At the r2SCAN level, Cu4Zn (space group I4/m) shows a calculated band-gap energy of 0.00 eV.
According to r2SCAN, Ce2Rh3Bi5 (space group Cmc21) has a calculated band-gap energy of 0.00 eV.
According to DD-r2SCANH with spin-orbit coupling, kyawthuite (bismuth antimonate) (space group C2/c) has a calculated band-gap energy of 4.79 eV.
According to r2SCAN0, Y16CoW7O48 (space group P1) has a calculated band-gap energy of 3.56 eV.
According to r2SCAN, MgCu2Ga3 (space group Immm) has a calculated band-gap energy of 0.00 eV.
According to r2SCAN+U, Nd8Cr7SbO24 (space group P-1) (remark: 4f levels left out) has a calculated band-gap energy of 0.97 eV.
According to HSE06+D3, Cu2InBSe4 (space group I-4) has a calculated band-gap energy of 1.94 eV.
As measured, W2B (I4/mcm) has a band gap of 0 eV (a metal, no gap). According to r2SCAN+rVV10, W2B (space group I4/mcm) has a calculated band-gap energy of 0.00 eV.
At the r2SCAN level, Mn2Ru3Al6 (space group I4/mmm) shows a calculated band-gap energy of 0.00 eV.
As measured, Ga1.5Al0.5O3 (alloy, monoclinic beta, C2/m) has a band gap of 5.15 eV (film, XPS energy loss onset). According to HSE06, ordered Ga1.5Al0.5O3 (space group R-3) has a calculated band-gap energy of 5.28 eV.
According to HSE06, BaCa7Zr12O32 (space group Cm) has a calculated band-gap energy of 5.40 eV.
According to TASK, Ag2MgSiTe4 (space group I-4) has a calculated band-gap energy of 1.95 eV.
At the r2SCAN level, SrCo2As2 (space group I4/mmm) shows a calculated band-gap energy of 0.00 eV.
According to HSE06, CuIn32As7P24 (space group Cmm2) has a calculated band-gap energy of 0.74 eV.
According to r2SCAN, Rb3AgSi4 (space group Pmmn) has a calculated band-gap energy of 1.45 eV.
At the HSE06 level, CdInAlO4 (space group Imma) shows a calculated band-gap energy of 3.06 eV.